| Compound | Space group | Case | experiment | Method | Remark | Result |
|---|---|---|---|---|---|---|
| CdI2-type titanium(IV) telluride | - | point defect Cr_Ti, 1 in 9 | - | rev-vdW-DF2 | - | cell parameter a 3.753 Å; cell length c 6.501 Å; doped-site bond distance d_avg, averaged over the 6 nearest neighbours 2.724 Å; atomic volume change ΔΩ/Ω0 -0.296 % |
| Al1 Pd8 | No. 139 | - | - | SG4 | doubtful: it includes the strain energy of another functional's geometry | formation energy from the elements -0.3 eV atom⁻¹ |
| Sc4Al3N7 | R3m | C substituting for N (site 2 of 7), 14.3% C | - | BEEF-vdW | doubtful | net spin magnetic moment per cell 0.074 μ_B; largest on-site spin moment 0.033 μ_B |
| Bi2 Ge1 O5 | No. 36 | - | volume = 14.46 Å³/atom (diffraction) | MACE-MPA-0+D3(BJ) (machine-learned potential) | - | volume 15 A^3/atom |
| ordered Hf₀.₅Ti₀.₅In₀.₅Al₀.₅ | No. 139 | - | - | HSE | - | density of states within about 0.4 eV of the Fermi energy 0.505 states/eV per atom; Voigt–Reuss–Hill shear modulus 71.28 GPa; Hill-averaged Young's modulus 176.0 GPa; frequency of the highest optical mode at Γ in the computed cell 328.4 cm⁻¹; ΔE_mix vs. P4/mmm Ti₂InAl and P4/mmm Hf₂InAl 1.177 meV/atom; Hill-averaged Poisson ratio 0.234 |
| Au1 Cu2 | No. 139 | (110)-oriented surface, 10.8 Å film | - | LDA | doubtful: it includes the strain energy of another functional's geometry | surface energy σ 1.5 J m⁻² |
| K1 La1 O6 Zr2 | No. 121 | - | - | HSE06@PBE | - | theoretical band gap Eg 5.6 eV |
| Al1 Co4 Ge1 Mn2 | No. 166 | point defect Cd_Mn, 1 in 8 | - | BEEF-vdW | - | density of states within about 0.4 eV of the Fermi energy 0.627 states/eV per atom; spin polarization near EF 37.12 %; net spin magnetic moment per cell 32.2 μ_B; largest on-site spin moment 2.922 μ_B |
| In2Ga3AlAs6 | P2 | - | - | r²SCAN | - | cell parameter a 5.811 Å; lattice parameter b 5.836 Å; cell length c 9.166 Å |
| ordered Hf₀.₅Zr₀.₅VS₄ | No. 12 | atomically thin sheet, 1 layer | - | rVV10 | - | magnetization M 0.2 μB/atom |
| Cd5S2Se3 | R3m | (11-20) surface, 6.3 Å film | - | HSE | - | theoretical band gap Eg 2.5 eV |
| Ni1 Ru1 Y2 | No. 123 | point defect La_Y, 1 in 16 | - | GGA-PBEsol | - | ΔE_sub 0.5 eV |
| Sc4PdGa3 | Pmm2 | neutral Ga vacancy (site 1 of 3), 32-atom cell | - | GAM | - | density of states within about 0.4 eV of the Fermi energy 0.894 states/eV per atom |
| Al1 Be1 In1 Se4 | No. 82 | neutral point defect Al_In, 56-atom cell | - | RS-DDH | - | theoretical largest eigenvalue gap in the neighborhood of the Fermi level 2.757 eV; theoretical energy of the lowest unoccupied state relative to the highest occupied state 2.757 eV |
| Co1 Ru1 Sc4 | No. 97 | - | - | r²SCAN | - | volume 19 A^3/atom |
| Al4ZrSiO10 | Amm2 | - | - | r²SCAN | - | formation energy from the elements -3.2 eV atom⁻¹ |